Computed values

Q: What does r²SCAN+rVV10 give for tetragonal LiSeTl (P4/nmm, tetragonal)?
A: The modulus of elasticity in shear is 7 GPa and the Young's modulus (Y) is 20 GPa.

Task: estimate the DFT (r2SCAN) result for PaCF (R-3m).
Answer: modulus of elasticity in shear 72 GPa and Young's modulus (Y) 187 GPa

Q: What does AMSET without the carriers' screening of phonons (r²SCAN's bands fitted to HSE06's, with spin-orbit coupling) give for rhombohedral InS$_6$Sc$_3$ (R3, rhombohedral)?
A: The n-type carrier mobility at 600 K computed with AMSET is 6 cm²/Vs, the maximum n-type power factor at 600 K (AMSET) is 9.2 μW/(cm K²), the AMSET-predicted Seebeck coefficient α at 600 K for 10¹⁹ cm⁻³ electron doping is -469 uV/K, the peak dimensionless figure of merit for electron carriers at 600 K with an assumed phonon thermal conductivity κ$_{ph}$ is 0.43, the AMSET electron mobility along the second-best axis at 600 K is 7 cm²/Vs and the intrinsic electron–polar-phonon scattering rate at 600 K is 280.9 per ps.

Q: What does r²SCAN+U give for the (10-10) surface of 2H-BaNiO3 (NSP calculation)?
A: The valence band maximum below the vacuum level is 4.20 eV.

Task: estimate the DFT (r2SCAN) result for perovskite ErLaO$_3$ (remark: 4f moments left out).
Answer: total magnetic moment per atom 0.00 μ_B/atom

Q: What does DFT (r2SCAN) give for monoclinic Al$_2$BrGaGe$_3$Na$_4$O$_{12}$ (Cc, monoclinic)?
A: The modulus of elasticity in shear is 23 GPa and the Young's modulus (Y) is 61 GPa.

Q: What does AMSET without the carriers' screening of phonons (r²SCAN's bands fitted to HSE06's, without spin-orbit coupling) give for monoclinic Se$_2$TeZn$_3$ (Cc, monoclinic) (temperature: 900, bands: hse06, carriers: holes, doping: 19)?
A: The polar optical phonon (POP) fraction of intrinsic hole scattering at 900 K is 90 %, the hole POP scattering rate at 900 K (undoped crystal) is 234.5 per ps and the S (AMSET, p = 10¹⁹ cm⁻³, T = 900 K) is 522 uV/K.

Q: What does DFT (r2SCAN) give for orthorhombic Cu$_9$Ni$_2$Y$_3$ (Immm, orthorhombic)?
A: The ΔE$_f$ is -0.19 eV per atom.

Q: What does anisotropic Eliashberg theory in r²SCAN give for monoclinic C$_5$NbTi$_5$ (Cm, monoclinic) (spin-orbit: if heavy)?
A: The anisotropic Eliashberg T$_c$ (r2SCAN, with any spin-orbit correction) is 0.0 K.

Task: estimate the r²SCAN+rVV10 result for hexagonal GaO$_3$Sc (P6$_3$cm, hexagonal).
Answer: total magnetic moment per atom 0.00 μ_B/atom

Q: What does r²SCANh give for CdAlSbSe (R3m)?
A: The total magnetic moment per atom is 0.00 μ_B/atom.

Q: What does r²SCAN+rVV10 give for SrWN3 (P21/c)?
A: The modulus of elasticity in shear is 46 GPa and the Young's modulus (Y) is 118 GPa.

Task: estimate the Eliashberg theory (on r²SCAN's linear response, with PBEsol's spin-orbit correction) result for rocksalt SbSn.
Answer: Sommerfeld constant from r2SCAN with any spin-orbit coupling correction included 3.24 mJ/(mol K²), anisotropic Eliashberg T$_c$ (r2SCAN, with any spin-orbit correction) 2.6 K, electron-phonon coupling constant 0.67, T$_c$ (isotropic Migdal–Eliashberg) 2.6 K, relative spread of the superconducting gap over the Fermi surface (r2SCAN, with any SOC correction) 34 % and London magnetic penetration depth of the defect-free crystal (r2SCAN plus any SOC correction) 30 nm
Experiment gives SbSn (phase not stated) a superconducting temperature of 2.37 K. Experiment gives SbSn (alloy, R-3m) an electron–phonon coupling constant of 0.52 (by McMillan's formula, inverted McMillan formula).

Task: estimate the r²SCAN+rVV10 result for triclinic Ag$_3$Cu$_3$P$_2$S$_8$(010) surface (P1, triclinic).
Answer: surface energy σ 0.36 J m⁻²

Task: estimate the r²SCAN+rVV10 result for monoclinic Al$_2$As$_4$Sr$_3$(201) surface (C2/c, monoclinic).
Answer: surface energy σ 0.78 J m⁻²

Q: What does Boltzmann equation in r²SCAN+U, with Ni's mass set to 117.4 give for NiSO4 (Cmcm) (temperature: 300, mass of: Ni, mass: 117.4) (remark: without scattering by spins)?
A: The directionally averaged κ$_L$ at 300 K from the r2SCAN+U phonon BTE with one element's mass altered is 8.44 W m-1 K-1, the largest eigenvalue of the κ$_l$ tensor at 300 K (Peierls–Boltzmann equation, r2SCAN+U, mass of one species rescaled) is 10.14 W m-1 K-1, the κ$_{lat}$ along the lowest-conductivity axis (T = 300 K, BTE, r²SCAN+U, mass of one atomic species changed) is 7.34 W m-1 K-1, the max/min anisotropy of κ$_{lat}$ at 300 K from the r2SCAN+U phonon BTE with mass substitution on one element is 1.38, the isotopically pure κ$_{lat}$ at 300 K (orientational average, phonon BTE, r²SCAN+U, mass substitution on one element) is 8.68 W m-1 K-1 and the a-axis phonon thermal conductivity κ$_{ph}$ at T = 300 K (Boltzmann transport, r2SCAN with Hubbard U, one element's mass artificially changed) is 10.14 W m-1 K-1.